Task: estimate the r2SCAN result for monoclinic NbVPd4 (C2/m).
Answer: volume 15.1 Å³ per atom

Q: What does r²SCAN+rVV10 give for cubic Cs4CaGe3Br12 (Im-3m)?
A: The volume is 34.1 Å³ per atom.

Q: What does r2SCAN give for tetragonal Ta3Pd7Au2 (I4/mmm)?
A: The volume is 15.6 Å³ per atom.

Q: What does r2SCAN give for trigonal Ba3GaSn2O9 (P-3m1)?
A: The volume is 13.7 Å³ per atom.

Q: What does r²SCAN+rVV10 give for CsCdInI4 (P21/m)?
A: The volume is 43.3 Å³ per atom.

Task: estimate the r2SCAN result for orthorhombic La2GeO2S3 (Pnma).
Answer: volume 19.8 Å³ per atom

Q: What does r²SCAN+rVV10 give for monoclinic K2CeAcTe4 (P2/m)?
A: The volume is 39.2 Å³ per atom.

Q: What does r²SCAN+rVV10 give for monoclinic CsAgPuSeS2 (P21/m)?
A: The volume is 29.0 Å³ per atom.

Task: estimate the r2SCAN result for tetragonal EuPt2H6 (P4/mmm).
Answer: volume 10.6 Å³ per atom

Task: estimate the r2SCAN result for rhombohedral Y2Ni15Ir2 (R-3m).
Answer: volume 12.7 Å³ per atom

Q: What does r²SCAN+rVV10 give for monoclinic C6H5O3N (P21/m)?
A: The volume is 9.4 Å³ per atom.
In experiments on C6H5O3N (P21/m), the volume is 9.91 Å³/atom (125 K, diffraction).

Task: estimate the r2SCAN result for CuAuAl (Ama2).
Answer: volume 14.4 Å³ per atom

Task: estimate the r2SCAN result for V2Pd8In (C2/m).
Answer: volume 15.1 Å³ per atom

Task: estimate the r2SCAN result for hexagonal Gd3CuGeS7 (P63).
Answer: volume 20.9 Å³ per atom

Task: estimate the r2SCAN result for SrAcCu2F8 (I-4).
Answer: volume 15.3 Å³ per atom

Task: estimate the r2SCAN result for tetragonal K2RhCl2F4 (I4/mmm).
Answer: volume 19.4 Å³ per atom

Q: What does r2SCAN give for hexagonal Mg6PdGa2 (P-62m)?
A: The volume is 19.1 Å³ per atom.

Task: estimate the r2SCAN result for rhombohedral TmCo12B6 (R-3m).
Answer: volume 9.7 Å³ per atom

Task: estimate the r²SCAN+rVV10 result for trigonal Nb3TeBr3Cl4 (P3m1).
Answer: volume 25.8 Å³ per atom

Q: What does r²SCAN+rVV10 give for orthorhombic BiIn2Se4I (Pnma)?
A: The volume is 29.6 Å³ per atom.

Q: What does r²SCAN+rVV10 give for rhombohedral ordered In0.5Ga0.5I (R-3m)?
A: The volume is 37.4 Å³ per atom.

Q: What does r2SCAN give for monoclinic Ti6CoPd5 (C2/m)?
A: The volume is 15.2 Å³ per atom.

Q: What does r2SCAN give for monoclinic AuSi (C2/m)?
A: The volume is 18.8 Å³ per atom.

Task: estimate the r2SCAN result for KBaRu2O8 (C2/m).
Answer: volume 18.5 Å³ per atom

Task: estimate the r2SCAN result for rhombohedral SrNiCuGe (R3m).
Answer: volume 19.7 Å³ per atom

Task: estimate the r²SCAN+rVV10 result for trigonal Y3Bi2S (P-3m1).
Answer: volume 27.5 Å³ per atom

Task: estimate the r2SCAN result for monoclinic Y6RhS5 (C2/m).
Answer: volume 21.7 Å³ per atom

Task: estimate the r2SCAN result for tetragonal Y5Rh15B4 (P4/mmm).
Answer: volume 14.8 Å³ per atom

Q: What does r2SCAN give for CsNbO3 (P-1)?
A: The volume is 19.1 Å³ per atom.
In experiments on CsNbO3 (P21/c), the volume is 18.67 Å³/atom (diffraction).

Q: What does r²SCAN+rVV10 give for LaMg3As3 (R-3)?
A: The volume is 25.6 Å³ per atom.

Q: What does r2SCAN give for hexagonal SrGaSbO (P63mc)?
A: The volume is 23.7 Å³ per atom.

Task: estimate the r2SCAN result for triclinic MgGaSn (P-1).
Answer: volume 22.7 Å³ per atom